Q: What does DFT (r2SCAN) give for H3MgPd2Tm (space group R-3m)?
A: The density is 8.46 g/cm³ and the states at Fermi level is 0.243 per eV per atom.

Q: What does DFT-PBE give for Ga2Li7 (space group P-3m1)?
A: The volume is 16.3 Å³ per atom.

Task: estimate the DFT-PBEsol result for O5VW (space group P4/n).
Answer: width of the frontier d band 1.12 eV, strongest hopping in the frontier d bands 0.131 eV, dimensions in which the strong hoppings join the ions 2 and spread of the frontier d orbitals' levels 0.00 eV

Q: What does hybrid DFT (HSE06) give for BeMgSTe (space group P3m1)?
A: The computed band gap is 3.17 eV.

Q: What does DFT (r2SCAN) give for CuNaSe (space group F-43m)?
A: The density is 4.97 g/cm³ and the cohesive energy is 3.04 eV/atom.

Task: estimate the hybrid DFT (HSE06) result for Cs2PoF6 (space group C2/m).
Answer: volume 23.0 Å³ per atom

Q: What does DFT (r2SCAN) give for LiMgAs (space group F-43m)?
A: The volume is 19.5 Å³ per atom.

Task: estimate the DFT (r2SCAN) result for InSc2Zr7 (space group P21/m).
Answer: shear modulus 42 GPa and Young's modulus 107 GPa

Task: estimate the r²SCAN+rVV10 result for MnGeF6 (space group R-3).
Answer: magnetic moment 0.00 μB per atom

Task: estimate the r²SCAN+U fit to orders, Monte Carlo result for RbMo2F7 (space group Fm-3m) (transition: Néel).
Answer: Néel temperature by the fit to orders 254 K

Q: What does r²SCAN+rVV10 give for SO3 (space group Ama2)?
A: The density is 2.65 g/cm³, the energy above competing phases is 34 meV/atom and the cohesive energy is 4.04 eV/atom.
When SO3 (phase not stated) is measured, the density is 2.285 g/cm³ (195 K) and the cohesive energy is 1480.8 kJ/mol (298 K).

Q: What does DFT (r2SCAN) give for tridymite-type AlO4P (space group P63mc)?
A: The electronic permittivity by r2SCAN is 1.95.
Experimentally, AlO4P (P3221) has an electronic permittivity of 2.32 (in the basal plane, optical value quoted from Weber's handbook).